Calculated properties

[rVV10+SOC] TaPtS2Se2 (Pm): calculated band gap = 0.00 eV
[MACE-MPA-0 (machine-learned potential)] TiMoNiSi₃ (Amm2): energy of formation = -0.38 eV per atom
[PET-OMAD-S (machine-learned potential)] Ag12CuIn3 (P4/mmm): shear modulus (Hill average) = 26.83 GPa, Young's modulus (Hill average) = 73.98 GPa, elastic constant C11 = 122.0 GPa, elastic constant C12 = 92.49 GPa, elastic constant C13 = 91.08 GPa, elastic constant C33 = 122.1 GPa
[SCAN+rVV10] C₆H₈O₄ (P1), under biaxial strain of +3.6% in the (010) plane, other dimensions fixed (remark: doubtful): hole mass (harmonic mean over directions) = 5.146 m_e
[DFT (PBEsol)] Ti₂Co₃Ni₂Al₃ (P4mm), pressure: 4 GPa: reflectance at 589 nm = 50.02 %, refractive index at 589 nm = 3.129, extinction coefficient at 589 nm = 2.827, refractive index at 193 nm = 1.544, extinction coefficient at 193 nm = 2.292
[DFT (PBEsol)] Cs₂BaGe₂Te₄ (C2/m): mean electron mass = 0.23 electron masses
[r2SCAN meta-GGA] ordered Mg₀.₂₅Cd₀.₂₅Zn₀.₅O (R3m): hole mass (harmonic mean over directions) = 0.653 m_e
[DFT (PBEsol)] Sr2FeIr4Ge3 (P-4m2), on the lattice of Ca2FeIr4Ge3: density of states within about 0.2 eV of the Fermi level = 0.604 states/eV per atom, spin polarisation near the Fermi level = -32.59 %, largest spin moment on one atom = 2.659 μB
[TASK] PbMn₂Cl₆ (P3̄1m): net moment = 1.11 μB per atom
[TM] RbBrF (I4/mmm), lattice parameters set to RbClF values: mean electron mass = 1.07 electron masses
[PET-OMat-S (machine-learned potential)] NbCo₃Te₄ (P4̄3m) (remark: without LO-TO splitting): top optical phonon = 242 cm⁻¹
[SevenNet-0 (machine-learned potential)] calcite-type iron borate: volume = 9.3 Å³ per atom [measured: volume = 8.95 Å³/atom (diffraction)]
[DFT-LDA] Zr₂FeSi₂ (C2/m) (remark: doubtful: it includes the strain energy of another functional's geometry): energy of formation = -0.89 eV per atom
[r2SCAN meta-GGA] CaHgAs (C2/m): calculated band gap = 0.34 eV
[DFT-LDA] hafnium (Pm3̄n): density of states within about 0.2 eV of the Fermi level = 2.363 states/eV per atom
[N12] Li3MgW2Pd18 (I4mm) (remark: doubtful: it includes the strain energy of another functional's geometry): energy of formation = -0.20 eV per atom
[r2SCAN meta-GGA] In₃Au₂Co₂Sb₃ (P3m1): elastic constant C33 = 117.1 GPa, elastic constant C44 = 27.19 GPa, Poisson's ratio (Hill average) = 0.367, longitudinal speed of sound in a polycrystal = 3.582 km/s, transverse speed of sound in a polycrystal = 1.643 km/s, elastic Debye temperature = 199.9 K
[PBEsol+U] Ti2SiGeO8 (I-4m2): calculated band gap = 3.02 eV
[r2SCAN meta-GGA] PdNi2Ge4 (R-3m): volume = 15.2 Å³ per atom
[HSE06 hybrid DFT] niobium phosphide (Pnma): density of states within about 0.4 eV of the Fermi level = 0.353 states/eV per atom
[PET-OMat-S (machine-learned potential)] CaRuCuSi₂ (I4̄m2): shear modulus (Hill average) = 54.71 GPa, Young's modulus (Hill average) = 139.7 GPa, elastic constant C11 = 162.2 GPa, elastic constant C12 = 69.40 GPa, elastic constant C13 = 79.01 GPa, elastic constant C33 = 161.5 GPa
[CHGNet 0.3.0 (machine-learned potential)] ZrTi₄Ir (C2/m), +1.5% (001) biaxial strain: volume = 17.5 Å³ per atom
[r2SCAN meta-GGA] PdPt₃Ge₈ (Pm3̄m), lattice parameters set to PdPt₃Sn₈ values (remark: doubtful): density of states within about 0.4 eV of the Fermi level = 0.458 states/eV per atom
[rev-vdW-DF2] WVS₄ (Cm): calculated band gap = 0.00 eV
[HSE06 hybrid DFT] MgBeSi₂As₄ (I4̄): energy of formation = -0.32 eV per atom
[r2SCAN meta-GGA] Cs₂CaCd₂S₄ (C2/m): transverse speed of sound in a polycrystal = 1.974 km/s, elastic Debye temperature = 212.1 K
[BEEF-vdW] Mn₄FePt₃ (Pmmm): calculated band gap = 0.00 eV
[N12] rubidium manganese trichloride (P4/mbm), uud state: net moment = 0.33 μB per atom
[AM05] Ni₅Cu₂Al₇ (Cmmm): density of states within about 0.4 eV of the Fermi level = 0.316 states/eV per atom
[vdW-DF] Sc₃Pd₄Zn₂ (C2/m): density of states within about 0.2 eV of the Fermi level = 0.565 states/eV per atom
[MVS] MgFePd6 (P4/mmm), +2% biaxial strain in the (001) plane, other dimensions held: net moment = 0.57 μB per atom
[DFT (PBEsol)] MoCu₄ (I4/m): volume = 12.3 Å³ per atom